DFT results

We ran CHGNet 0.3.0+D3(BJ) (machine-learned potential) on C$_{34}$H$_{22}$S$_4$ [C2/m] (under 0.5 GPa) (remark: doubtful: it relaxed to a cell whose proportions differ from the given one's by over 8%) and found that its mean atomic volume is 10.0 Å3/atom. Measurements on C34H22S4 (C2/m) at ambient pressure find a volume of 11.16 Å³/atom (150 K, diffraction).

When InB$_3$P$_4$ [Cm] is calculated with r2SCAN, the density of electronic states g(E) within roughly 0.2 eV on either side of the Fermi level is 0.193 states/eV per atom.